We ran r2SCAN, with independent particles on WRe$_{3}$Co [Amm2] (gap: HSE06, wavelength: 365, period: 100, width: 30, height: 150) and found that its film's refractive index n at 365 nm is 3.34 and its film's extinction coefficient k at 365 nm is 3.44.
We ran DFT-HSE06 on Ca$_{2}$Pt$_{3}$O$_{8}$ [R-3m] (temperature: 300) and found that its lattice thermal conductivity in its best direction at 300 K by the Boltzmann equation in HSE06 is 36.51 W/(m K), its mean lattice thermal conductivity with one isotope of each element at 300 K by the Boltzmann equation in HSE06 is 30.10 W/(m K), its share of the heat-carrying phonons' scattering that is by four-phonon collisions at 300 K by the Boltzmann equation in HSE06 is 2.8 %, its free path beyond which half of the heat is carried at 300 K by the Boltzmann equation in HSE06 is 128.9 nm, its lattice thermal conductivity along a at 300 K by the Boltzmann equation in HSE06 is 36.51 W/(m K) and its lattice thermal conductivity along b at 300 K by the Boltzmann equation in HSE06 is 36.51 W/(m K).
When Nb2BS [P63/mmc] (spin-orbit: if heavy) is calculated with DFT-r2SCAN, the resistivity at 300 K of a square wire 8 nm wide in r2SCAN, with any correction for spin-orbit coupling is 30.6 μΩ cm.
When cubic K$_{2}$Sn$_{2}$O$_{3}$ (carriers: holes) is calculated with a model fitted to full electron-phonon transport (PBEsol, on bands fitted to HSE06's), the best power factor with holes, as a mean over directions, by a model fitted to full matrix elements is 3.6 μW/(cm K²).
When HfAl$_{2}$Si [I4/mmm] is calculated with DFT-r2SCAN, the spin polarisation of the current, negative for the minority spin is 0.00 %, the lowest plasma frequency of any direction is 5.02 eV, the highest plasma frequency of any direction is 5.78 eV, the resistivity times mean free path is 12.9 10⁻¹⁶ Ω m², the resistivity times mean free path, along the best axis is 11.2 10⁻¹⁶ Ω m² and the resistivity times mean free path, along the worst axis is 14.0 10⁻¹⁶ Ω m².
We ran DFT-r2SCAN on HfTiMoC$_{3}$ [R-3m] and found that its bulk modulus is 283 GPa.
When Ga2TiO5 [Pnma] is calculated with DFT-HSE06, the theoretical least direct gap is 4.34 eV and the theoretical band gap with spin-orbit coupling is 4.34 eV.
When AlCr(BO$_{3}$)$_{2}$ [R-3] (temperature: 300, grain: 20) is calculated with Boltzmann equation in r2SCAN (remark: without scattering by spins), the mean lattice thermal conductivity at 300 K by the Boltzmann equation in r2SCAN is 40.71 W/(m K), the lattice thermal conductivity in its worst direction at 300 K by the Boltzmann equation in r2SCAN is 36.72 W/(m K), the ratio of the best direction's lattice thermal conductivity to the worst's at 300 K by the Boltzmann equation in r2SCAN is 1.16 and the mean lattice thermal conductivity in r2SCAN at 300 K in grains of 20 nm is 12.4 W/(m K).
We ran DFT-r2SCAN on covellite CuS and found that its width of the clear window above the lowest plasmon is 0.55 eV, its width of the hyperbolic range of photon energy is 0.96 eV, its chroma C* is 17, its lightness L* is 50, its redness a* is -5 and its yellowness b* is -16.
When HfZrNbTe$_{2}$ [I4mm] is calculated with r2SCAN+rVV10, the energy of formation is -0.73 eV/atom.
We ran DFT-r2SCAN on TaWCN [Pmm2] and found that its bulk modulus is 380 GPa.
When BaNd$_{2}$MnSeS$_{4}$ [I4/mcm] is calculated with DFT-r2SCAN, the energy of formation is -2.10 eV/atom.
When Ba$_{4}$BiZr$_{2}$SbO$_{12}$ [R3] is calculated with DFT-r2SCAN, the theoretical Kane energy of the transition across the least direct gap is 1.32 eV.
We ran DFT-r2SCAN on YbSe$_{2}$ [Pa-3] and found that its net moment is 0.00 μB/atom.
When Rb$_{3}$KLi$_{2}$Fe$_{2}$F$_{12}$ [Pn-3m] is calculated with r2SCAN, at 300 K with vibrations, the volume at 300 K with vibrations by r2SCAN is 14.04 Å³ per atom.
When the (10-11) surface of Ag$_{3}$NSeO$_{3}$ [R3c] is calculated with DFT-r2SCAN, the surface energy is 0.50 J/m2.
When AgCuO$_{2}$ [P2$_{1}$/c] is calculated with DFT-r2SCAN, the bulk modulus is 101 GPa. Experimentally, AgCuO2 (C2/m) has a bulk modulus of 118.2 GPa (high-pressure X-ray powder diffraction to 36 GPa).
We ran DFT-r2SCAN on FePd [P4/mmm] and found that its bulk modulus is 173 GPa.
We ran DFT-r2SCAN on MnNi$_{2}$Al$_{3}$ [P4/mmm] and found that its bulk modulus is 131 GPa.
When CaCuPt$_{2}$O$_{6}$ [Cmmm] (temperature: 300) is calculated with r2SCAN+U, the share of the heat-carrying phonons' scattering that is by four-phonon collisions at 300 K by the Boltzmann equation in r2SCAN+U is 5.0 % and the free path beyond which half of the heat is carried at 300 K by the Boltzmann equation in r2SCAN+U is 130.6 nm.
When Be$_{2}$GeO$_{4}$ [I-42d] is calculated with DD-r2SCANH with spin-orbit coupling, the excess of the least direct gap over the band gap by DD-r2SCANH is 0.01 eV.
We ran DFT-HSE06 on NdZnPO [R-3m] (remark: 4f levels left out) and found that its theoretical band gap is 2.03 eV.
When Tl2PbO2 [Cm] is calculated with rev-vdW-DF2, the volume is 21.5 Å³/atom.
We ran r2SCAN+rVV10 on In$_{4}$O$_{6}$F [P-43m] and found that its largest atomic moment is 0.19 μB, its magnetisation is 0.08 T, its size of the spin polarisation at Fermi level is 99 % and its lead of parallel spins over the best other order is 9 meV per magnetic atom.